DFT results

At the optB88-vdW level, LaPtSi in Fdd2 shows an electronic DOS in a window of about ±0.4 eV centered on the Fermi energy of 0.681 states/eV per atom.

At the GW (G0W0 from r²SCAN) level, AlBP2 in Pmn2_1 (+1.6% [001] uniaxial strain) shows a computed E_g of 1.53 eV.

At the HSE06 level, SrCaZrPbO6 in R3 (+0.8% uniaxial strain along [1-100]) shows a computed minimum direct band gap of 4.043 eV.

According to PBEsol, ordered ZnSiP0.5As1.5 in C2 (ε_biax = +3% in the (001) plane) (remark: without LO-TO splitting) has a highest optical phonon frequency at Γ of 418 cm^-1.

At the HISS level, AlGaZnS2O2 in C2 shows a cell volume per atom of 16.3 Å³ per atom.

According to PBEsol, c-titanium(IV) sulfide ([110]–[001] shear strain: +4.5%) (remark: without LO-TO splitting) has a highest optical phonon frequency at Γ of 384 cm^-1.

According to optB86b-vdW, Ni2AgAl3 in P2/m has an electronic DOS in a window of about ±0.4 eV centered on the Fermi energy of 0.316 states/eV per atom.

At the DD-r²SCANH level, ordered Mg0.4Cd0.2Zn0.4O in R-3m (+1.5% [1-100] uniaxial strain) shows a computed minimum direct band gap of 3.967 eV.

According to PBEsol, MnAgSe2 in I-42d (remark: not the ground state) has a magnetic moment of 0.00 Bohr magnetons per atom.

At the r²SCAN+rVV10 level, Pd4InGaAl4 in C2/m shows a ΔH_f of -0.67 eV atom⁻¹.

At the HSE06 level, CdZn4S4Te in R3m shows an effective mass of electrons of 0.18 mₑ.

According to LDA, ZnNiAgSr in R3m (same cell size and shape as SrIrNiZn) has a computed E_g of 0.00 eV.

At the HSE06+D3(BJ) level, ordered Mo0.5W0.5Se2 in P-6m2 shows a computed E_g of 1.15 eV. As measured, Mo0.5W0.5Se2 (monolayer, P63/mmc) has an optical gap of 1.65 eV (monolayer, 12 K, photoluminescence).

According to HSE06, ordered Cd0.25Zn0.75Se0.25Te0.75 in Pmm2 (same cell size and shape as MgZn3SeTe3) has a computed minimum direct band gap of 1.962 eV.

According to r2SCAN, MnRu3La2 in R-3m has a ΔH_f of -0.17 eV atom⁻¹.

According to PBEsol+DMFT, MoNbSeTe3 in P3m1 has a largest screened d-shell local moment in the paramagnetic phase of 0.292 Bohr magnetons, a maximum equal-time d-shell moment of 1.789 Bohr magnetons and a mass enhancement factor of 1.189.